We ran MACE-MPA-0 (machine-learned potential) on tantalum molybdenum carbide (Ta3Mo2C5) (Immm, orthorhombic) ((100)-plane biaxial strain: -1%) and found that its V/N is 10.8 Å3/atom. We ran PET-OMAD-S (machine-learned potential) on In2PAs (F-43m, cubic) and found that its V/N is 26.8 Å3/atom. When Ag4TeO5 (P-1, triclinic) ((010)-plane biaxial strain: -1%) is calculated with SevenNet-l3i5 (machine-learned potential), the V/N is 14.8 Å3/atom. We ran LDA on WNbMo2 intermetallic (P2/m, monoclinic) and found that its V/N is 15.5 Å3/atom. We ran PET-MAD-S 1.6+D3(BJ) (machine-learned potential) on Hg7S5Se2 (I-4m2, tetragonal) and found that its V/N is 26.7 Å3/atom. In the lab, HfSi2 (Cmcm) shows a volume of 16.23 Å³/atom (diffraction). When C49 hafnium disilicide is calculated with PBEsol, the V/N is 15.9 Å3/atom. When gallium scandium nitride (Ga5Sc3N8) (P3m1, trigonal) is calculated with PBE, the V/N is 12.8 Å3/atom. We ran SevenNet-l3i5 (machine-learned potential) on Ba2PrSbO6 (Fm-3m, cubic) ((110)-plane biaxial strain: +1.6%) and found that its V/N is 16.8 Å3/atom. When hafnium titanium silicide (HfTiSi4) (F222, orthorhombic) (at p = 7.5 GPa) is calculated with PBE, the V/N is 14.6 Å3/atom. When Co2NiSn intermetallic (Fm-3m, cubic) is calculated with PBEsol, the V/N is 12.5 Å3/atom. When scandium manganese antimonide (ScMn2Sb2) (P-3m1, trigonal) is calculated with PBEsol, the V/N is 21.1 Å3/atom. When magnesium zinc oxide (MgZnO2) (P3m1, trigonal) ((0001)-plane biaxial strain: +0.8%) is calculated with RPBE, the V/N is 12.9 Å3/atom. We ran PBEsol on cobalt hafnium silicide (Co2HfSi2) (I4/mmm, tetragonal) ((001)-plane biaxial strain: +1.2%) and found that its V/N is 13.1 Å3/atom. We ran SevenNet-l3i5 (machine-learned potential) on TiVGeSi3 (C2, monoclinic) ([100] axis strained uniaxially by -2.4%) and found that its V/N is 13.7 Å3/atom. Experimentally, HgS (F-43m) has a volume of 25.05 Å³/atom (diffraction). We ran MACE-MPA-0 (machine-learned potential) on zinc-blende mercury(II) sulfide and found that its V/N is 27.1 Å3/atom. We ran PET-OMat-S+D3(BJ) (machine-learned potential) on LuCuNI (P3m1, trigonal) and found that its V/N is 19.4 Å3/atom. We ran PBE on CeTi2Si2Sb (P4mm, tetragonal) and found that its V/N is 20.6 Å3/atom. We ran PBEsol on Ga2AlPAs2 (Cm, monoclinic) ((001)-plane biaxial strain: +2%) and found that its V/N is 22.4 Å3/atom. When CoAgCu2 (Cmmm) is calculated with EAM (force field), the V/N is 13.3 Å3/atom. In experiments on unstrained Cu2O (Pn-3m), the volume is 12.97 Å³/atom (diffraction). We ran r2SCAN on red copper oxide (Cu2O) (Pn-3m, cubic) ((110)-plane biaxial strain: +1.2%) and found that its V/N is 12.9 Å3/atom. When HfSSe (P3m1, trigonal) is calculated with LDA, the V/N is 21.6 Å3/atom. When indium gallium antimonide (In5Ga2Sb7) (R3m, rhombohedral) is calculated with MACE-MPA-0 (machine-learned potential), the V/N is 34.3 Å3/atom. Measurements on unstrained Cs2PbCl6 (Fm-3m) find a volume of 31.39 Å³/atom (diffraction). We ran MACE-MPA-0 (machine-learned potential) on vacancy-ordered double perovskite caesium hexachloroplumbate(IV) ([111] axis strained uniaxially by +0.75%) and found that its V/N is 36.6 Å3/atom. When Sn8STe7 (Pmmm, orthorhombic) is calculated with PET-OMAD-S (machine-learned potential), the V/N is 30.1 Å3/atom.